With PBE+U, we obtain for CoCs2SiO4 (space group #36) an a-axis lattice constant of 5.885 Å, a b of 12.84 Å and a c-axis lattice parameter of 8.230 Å. Experimentally, it has a = 5.825, b = 12.433, c = 8.157 Å (diffraction, on the paper's own axes).
Calculations on PdAg2P2O7 (space group #15) (under biaxial strain of +1% in the (010) plane) with GGA-PBE yield an a-axis lattice constant of 16.66 Å, a b of 5.591 Å, a c-axis lattice parameter of 8.710 Å, a density of 4.735 g/cm^3, an average nearest-neighbor distance of 1.715 Å and a smallest first-neighbour distance of oxygen of 1.514 Å. When PdAg2P2O7 (C2/c) is measured, a = 15.739, b = 5.718, c = 8.187 Å (single crystal, 293 K, single-crystal X-ray diffraction, on the paper's own axes).
Calculations on IrPtSi2 (space group P21/m) (-3.6% biaxial strain in the (001) plane) with GGA-PBE yield an a-axis lattice constant of 5.276 Å, a b of 3.451 Å, a c-axis lattice parameter of 6.294 Å, a density of 12.85 g/cm^3, an average nearest-neighbor distance of 2.409 Å and a smallest first-neighbour distance of silicon of 2.394 Å.
Calculations on an ultrathin sheet of TaFeSe4 with GGA-PBE yield an a-axis lattice constant of 3.423 Å, a b of 5.661 Å, an average nearest-neighbor distance of 2.456 Å, a vertical height h between the lowest and highest atoms of 3.357 Å, a smallest first-neighbour distance of iron of 2.434 Å and a maximum first-shell bond length around iron of 2.440 Å.
With r²SCAN, we obtain for Pd2Si (space group #189) (+2.4% strain applied along the [1-100] axis) an a-axis lattice constant of 6.583 Å, a c-axis lattice parameter of 3.456 Å, a density of 9.391 g/cm^3, an average nearest-neighbor distance of 2.467 Å, a smallest first-neighbour distance of palladium of 2.408 Å and a maximum first-shell bond length around palladium of 2.855 Å. As measured, unstrained Pd2Si (Fe2P type, P-62m) has a = 6.493 Å. As measured, unstrained Pd2Si (P-62m) has a density of 9.59 g/cm³.
With r²SCAN, we obtain for SnPbLa2O6 (space group #123) an a-axis lattice constant of 4.262 Å, a c-axis lattice parameter of 8.488 Å, a density of 7.536 g/cm^3 and an average nearest-neighbor distance of 2.255 Å.
Calculations on a sheet of V2MoO8 with r²SCAN yield an a-axis lattice constant of 3.607 Å, a b of 18.54 Å, an average nearest-neighbor distance of 1.709 Å, a vertical height h between the lowest and highest atoms of 4.276 Å, a smallest first-neighbour distance of oxygen of 1.561 Å and a maximum first-shell bond length around oxygen of 1.977 Å.
Calculations on ordered Ge1.5Si1.5N4 (space group #159) (under biaxial strain of +2% in the (0001) plane) with r²SCAN yield an a-axis lattice constant of 8.117 Å, a c-axis lattice parameter of 5.723 Å, a density of 4.212 g/cm^3, an average nearest-neighbor distance of 1.775 Å, a smallest first-neighbour distance of nitrogen of 1.744 Å and a maximum first-shell bond length around nitrogen of 1.887 Å.
Calculations on Co3Pt3Fe2 (space group #99) (under biaxial strain of +2.4% in the (001) plane) with GGA-PBEsol yield an a-axis lattice constant of 3.826 Å, a c-axis lattice parameter of 6.964 Å, a density of 14.23 g/cm^3, an average nearest-neighbor distance of 2.509 Å, a smallest first-neighbour distance of platinum of 2.546 Å and a maximum first-shell bond length around platinum of 2.783 Å.
Calculations on CdK4P2 (space group #166) (+1% strain applied along the [0001] axis) with LDA yield an a-axis lattice constant of 5.500 Å, a c-axis lattice parameter of 26.74 Å, a density of 2.351 g/cm^3, an average nearest-neighbor distance of 2.859 Å, a smallest first-neighbour distance of phosphorus of 2.375 Å and a maximum first-shell bond length around phosphorus of 2.375 Å. Experimentally, unstrained CdK4P2 (R-3m) has a = 5.681 Å (single crystal, single-crystal X-ray diffraction).
Calculations on BiBr3 (space group #14) with PBE+D3(BJ) yield an a-axis lattice constant of 6.851 Å, a b of 12.39 Å, a c-axis lattice parameter of 7.155 Å, a density of 5.224 g/cm^3, an average nearest-neighbor distance of 2.885 Å and a β (conventional cell) of 110.1 °. When it is measured, a = 6.756, b = 9.848, c = 8.429 Å (diffraction, on the paper's own axes) and the density is 5720 kg/m³ (298 K).
Calculations on ordered InP0.5As0.5 (space group #115) (under an applied pressure of 4 GPa) with GGA-PBE yield an a-axis lattice constant of 4.206 Å, a c-axis lattice parameter of 5.935 Å, a density of 5.306 g/cm^3, an average nearest-neighbor distance of 2.559 Å, a smallest first-neighbour distance of phosphorus of 2.544 Å and a maximum first-shell bond length around phosphorus of 2.544 Å.